{"formula": "VRh", "sg": "Cmmm", "xc": "DFT (r2SCAN)", "longest V–neighbour distance in the first coordination sphere [Å]": 2.794}
{"formula": "Ag2GeS3", "sg": "Cc, #9", "xc": "DFT (PBEsol)", "remark": "doubtful: the gap is so narrow that the bands may be inverted", "reciprocal of the direction-averaged inverse hole effective mass [m_0]": 0.214}
{"formula": "Pb3CdS4", "sg": "I4/mmm", "xc": "MS0", "remark": "doubtful: it includes the strain energy of another functional's geometry", "relative energy vs. P4/mmm ordering [meV per atom]": 6.271}
{"formula": "C4H3OsO4P", "sg": "Cc, #9", "xc": "HSE06+D3", "mean Os-site bond distance (CN = 4) [Å]": 1.924}
{"formula": "Y2RuZnC", "sg": "P4/mmm, #123", "case": "+1% (100) biaxial strain", "xc": "r2SCAN+rVV10+SOC", "calculated E_gap [eV]": 0.00}
{"formula": "Sc3C2", "sg": "R-3m", "xc": "DFT (PBEsol)", "enthalpy of formation [eV/atom]": -0.49}
{"formula": "Mn5CuGa4", "sg": "P4/mmm, #123", "xc": "PET-OMat-S (machine-learned potential)", "volume [Å³/atom]": 13.4}
{"formula": "TiHf2S5Se", "sg": "Cm, #8", "xc": "HSE06+D3", "calculated E_gap [eV]": 1.22}
{"formula": "EuHCl", "sg": "P4/nmm, #129", "case": "+1% [110] uniaxial strain", "xc": "DFT (PBEsol)", "a-axis length [Å]": 3.932, "length of lattice vector c [Å]": 6.763, "D_calc [g/cm³]": 5.985, "mean nearest-neighbour (NN) spacing [Å]": 2.576, "shortest Eu nearest-neighbour distance [Å]": 2.393, "longest Eu–neighbour distance in the first coordination sphere [Å]": 2.393, "measured": "unstrained EuHCl (P4/nmm): a = 4.07 Å (powder, Guinier X-ray diffraction)"}
{"formula": "Ta2OsIr2NiZn2", "sg": "P-4m2, #115", "xc": "DFT (PBEsol)", "DOS within ~0.2 eV of E_F [states/eV per atom]": 0.467}
{"formula": "ordered Mg0.5Zn0.5S0.875Se0.125", "sg": "P3m1, #156", "case": "+3% (10-10) biaxial strain, out-of-plane dimension fixed", "xc": "hybrid DFT (HSE06)", "calculated minimum direct band gap [eV]": 2.751, "E(ε) − E(0) [meV per atom]": 17.37, "avg. in-plane stress (+ = tension) [GPa]": 3.991}
{"formula": "MnCoC2", "sg": "Pm, #6", "xc": "PBEsol+DMFT", "largest lasting magnetic moment of any d shell in the paramagnetic regime [Bohr magnetons]": 2.442, "maximum instantaneous local moment of a d shell [Bohr magnetons]": 2.940}
{"formula": "C6H4N2Se", "sg": "P21/c, #14", "xc": "GW (G₀W₀@r2SCAN)", "calculated E_gap [eV]": 5.70}
{"formula": "NpIr2Si2", "sg": "P4/nmm, #129", "case": "+2.25% [001] uniaxial strain", "xc": "DFT (r2SCAN)", "remark": "not the ground state", "total magnetic moment per atom [Bohr magnetons per atom]": 0.73}
{"formula": "FeGa3", "sg": "P42/mnm, #136", "xc": "DFT (r2SCAN)", "volume [Å³/atom]": 15.5, "measured": "volume = 16.07 Å³/atom (diffraction)"}
{"formula": "HfZr2CoNi2Al3", "sg": "Amm2, #38", "xc": "hybrid DFT (HSE06)", "volume [Å³/atom]": 15.6}
{"formula": "YPt4Ag", "sg": "F-43m, #216", "xc": "PET-OMat-S (machine-learned potential)", "volume [Å³/atom]": 18.1}
{"formula": "W2CoAg", "sg": "Pmm2, #25", "case": "at a pressure of 4 GPa", "xc": "mTASK", "DOS within ~0.2 eV of E_F [states/eV per atom]": 0.710, "Fermi-surface average of v_F [10⁵ m/s]": 3.622}
{"formula": "Ga4In3N7", "sg": "R3m, #160", "xc": "DFT (r2SCAN)", "compression modulus [GPa]": 164}
{"formula": "Ni8CuAg", "sg": "P4/m, #83", "xc": "DFT (r2SCAN)", "D_calc [g/cm³]": 9.444, "mean nearest-neighbour (NN) spacing [Å]": 2.434, "a-axis length [Å]": 5.634, "length of lattice vector c [Å]": 3.550, "mean Ni-site bond distance (CN = 12) [Å]": 2.514}
{"formula": "Hf4ZrSnN8", "sg": "Amm2, #38", "case": "-1.2% [010] uniaxial strain", "xc": "DFT (r2SCAN)", "volume [Å³/atom]": 11.9}
{"formula": "ordered Hf0.5Zr0.5O2", "sg": "Pc, #7", "xc": "DFT (PBEsol)", "a-axis length [Å]": 5.048, "length of lattice vector b [Å]": 5.026, "length of lattice vector c [Å]": 5.231, "D_calc [g/cm³]": 8.351, "mean nearest-neighbour (NN) spacing [Å]": 2.060, "conventional unit-cell parameter β [deg]": 90.19}
{"formula": "Ru7Ir3", "sg": "P-6m2, #187", "xc": "PET-OMat-S (machine-learned potential)", "volume [Å³/atom]": 14.0}
{"formula": "ordered HfTa0.5Nb0.5S4", "sg": "P3m1, #156", "xc": "rVV10", "calculated E_gap [eV]": 0.00}